{"compound": "FeScLa2O6", "space_group": "P4/mmm", "method": "LDA", "crystal density [g/cc]": 6.779, "mean NN distance [Å]": 2.060, "a-axis length [Å]": 3.891, "c lattice constant [Å]": 7.681, "⟨d⟩ from the Fe site to its 6 NNs [Å]": 1.907}
{"compound": "B2 AgMg", "system": "-1.5% biaxial strain in the (001) plane", "measured": "unstrained AgMg (Pm-3m): volume = 17.64 Å³/atom (diffraction)", "method": "PET-OMAD-S (machine-learned potential)", "V/N [Å³ per atom]": 17.5}
{"compound": "Hf3Si3N8", "space_group": "R3", "system": "+3.38% shear strain between [0001] and [1-100]", "method": "PBEsol", "remark": "doubtful", "electron effective mass [m_0]": 1.01}
{"compound": "SnGe3Si2N8", "space_group": "Pm", "method": "PBE", "Voigt–Reuss–Hill shear modulus [GPa]": 74.39, "Young's modulus E in the Hill approximation [GPa]": 194.4, "Poisson's ratio (Voigt–Reuss–Hill average)": 0.307, "empirical-model Hv [GPa]": 11.23, "polycrystalline longitudinal sound velocity [km s⁻¹]": 7.500}
{"compound": "Zn6SSe5", "space_group": "Cm", "method": "PBE", "crystal density [g/cc]": 4.937, "mean NN distance [Å]": 2.440, "a-axis length [Å]": 14.89, "cell parameter along the b axis [Å]": 4.014, "c lattice constant [Å]": 9.574, "interaxial angle β in the conventional cell [°]": 105.7}
{"compound": "Sn5S8Se2", "space_group": "P-3m1", "system": "P-3m1 order with 20% unlike pairs", "method": "MACE-MPA-0+D3(BJ) (machine-learned potential)", "Voigt–Reuss–Hill shear modulus [GPa]": 22.94, "Young's modulus E in the Hill approximation [GPa]": 57.18, "configurational energy (P3m1 ordering taken as zero) [meV/atom]": 0.664, "Poisson's ratio (Voigt–Reuss–Hill average)": 0.246}
{"compound": "V2BiLaO8", "space_group": "I-4m2", "method": "r2SCAN", "maximum site-projected spin moment [μB]": 0.000}
{"compound": "In3N2As", "space_group": "P3m1", "method": "PBE", "crystal density [g/cc]": 6.215, "mean NN distance [Å]": 2.262, "a-axis length [Å]": 3.774, "c lattice constant [Å]": 9.688, "⟨d⟩ from the N site to its 4 NNs [Å]": 2.246}
{"compound": "InLuLi2O4", "space_group": "I-4m2", "method": "PBEsol", "static dielectric constant ε0": 23.7}
{"compound": "Ge3HfTi2O9", "space_group": "P4mm", "method": "rVV10", "V/N [Å³ per atom]": 13.3}
{"compound": "Ti3Mo2Cu5", "space_group": "P3m1", "system": "at 5 GPa", "method": "r2SCAN", "V/N [Å³ per atom]": 13.7}
{"compound": "LaNaO2", "space_group": "R-3m", "method": "PBEsol", "electron effective mass [m_0]": 0.45}
{"compound": "Li5PS4Cl2", "space_group": "Amm2", "system": "+0.75% uniaxial strain along [010]", "method": "r2SCAN", "computed band gap [eV]": 3.18}
{"compound": "ZrHfN2", "space_group": "C2/m", "method": "PET-OMat-S (machine-learned potential)", "frequency of the lowest Γ-point optical mode (negative values denote imaginary frequencies) [cm^-1]": 125.2}
{"compound": "fluorite-type PtGa2", "space_group": "Fm-3m", "method": "PW91", "near-Fermi-level density of states (DOS, window half-width ≈ 0.2 eV) [states/eV per atom]": 0.436, "Fermi-surface average of vF [10⁵ m/s]": 9.538}
{"compound": "SnCaS3", "space_group": "P4mm", "method": "PBE", "V/N [Å³ per atom]": 27.1}
{"compound": "Mo4AlS8", "space_group": "F-43m", "method": "AM05", "remark": "doubtful: the smearing may have much effect on the result", "maximum site-projected spin moment [μB]": 0.001}
{"compound": "Ge5Si9", "space_group": "C2", "method": "PBE", "a-axis length [Å]": 12.46, "cell parameter along the b axis [Å]": 5.572, "c lattice constant [Å]": 8.809, "crystal density [g/cc]": 3.379, "mean NN distance [Å]": 2.396, "interaxial angle β in the conventional cell [°]": 98.13}
{"compound": "stannite HgCu2GeS4", "space_group": "I-42m", "system": "+1.5% uniaxial strain along [110]", "measured": "unstrained HgCu2GeS4 (high-temperature orthorhombic, Pmn21): band gap = 1.6 eV", "method": "mBJ", "computed Eg^dir [eV]": 0.535}
{"compound": "CoCs3Br5", "space_group": "I4/mcm", "system": "spins ferromagnetic", "method": "PBEsol", "net magnetic moment μ [μB/atom]": 0.33}
{"compound": "TiSiC2", "space_group": "P3m1", "method": "PET-OMAD-S+D3(BJ) (machine-learned potential)", "frequency of the lowest Γ-point optical mode (negative values denote imaginary frequencies) [cm^-1]": 49.91}
{"compound": "TlGaSeTe", "space_group": "Fmmm", "system": "+1% uniaxial strain along [100]", "method": "PBE", "directionally averaged hole effective mass (harmonic mean) [m_0]": 0.496, "strain energy Es [meV/atom]": 0.542, "uniaxial tensile stress (negative in compression) [GPa]": 0.617}
{"compound": "WNbS2Te2", "space_group": "P3m1", "system": "+0.5% uniaxial strain along [1-100]", "method": "PBE+D3(BJ)", "average lateral strain [%]": -0.095}
{"compound": "Ga3InSe4", "space_group": "Cm", "method": "r²SCAN+D3(BJ)", "V/N [Å³ per atom]": 25.7}